Simulation summary

CsRbCdZnF6 (space group F-43m) by HSE06 hybrid DFT → theoretical band gap 5.7 eV
Sr₃VPO₈ (space group R3m), P = 2.5 GPa by vdW-DF-cx → volume 13 Å³/atom
Mn-Pt-Ga compound MnPt₂Ga (space group P4/mmm) by HSE06 hybrid DFT (remark: not the ground state) → volume 15 Å³/atom
indium scandium aluminum nitride (In₂ScAl₂N₅) (space group R3m) by r2SCAN meta-GGA → static dielectric constant 11
scandium indium yttrium nitride (Sc₂InYN₄) (space group P4mm) by ωB97X → theoretical band gap 6.2 eV
scandium aluminum oxide (ScAlO₃) (space group Pmc2₁) by GW (G0W0 from HSE06) → theoretical smallest direct gap 6.553 eV
Zr-Cr compound Zr₅Cr (space group P4/mmm) by GGA-PBEsol → transverse speed of sound in a polycrystal 2.142 km/s, elastic Debye temperature 263.5 K
tungsten telluride (WTe₂) (space group C2/m) by DFT-LDA (remark: doubtful: it includes the strain energy of another functional's geometry) → energy relative to the R3m structure -16.98 meV/atom
K2NaLiS2 (space group P-4m2) by r2SCAN meta-GGA → formation energy -1.3 eV/atom
AgAlSiTe₄ (space group I4̄) by r2SCAN meta-GGA → theoretical smallest direct gap 1.967 eV
copper aluminum indium oxide (CuAl₄InO₈) (space group R3m) by SevenNet-0 (machine-learned potential) → volume 10 Å³/atom
Ti-Hf-Au compound TiHfAu (space group P3̄m1), keeping the TiNbAu lattice by HSE06 hybrid DFT → theoretical band gap 0.0 eV
β-BeO, +2% [110] uniaxial strain by Tersoff (force field) → volume 8 Å³/atom [measured: unstrained BeO (P42/mnm): volume = 6.97 Å³/atom (diffraction)]
BaAl2S2Se2 (space group Cccm) by HSE12s → theoretical band gap 4.3 eV
strontium hafnium oxide (SrHfO₃) (space group R3̄), -1% (0001) biaxial strain by TPSSh → theoretical band gap 5.8 eV [measured: unstrained SrHfO3 (cubic perovskite, Pm-3m): band gap = 6.1 eV]
lithium magnesium cadmium antimonide (Li₂MgCdSb₂) (space group P4̄m2) by TASK → theoretical band gap 2.0 eV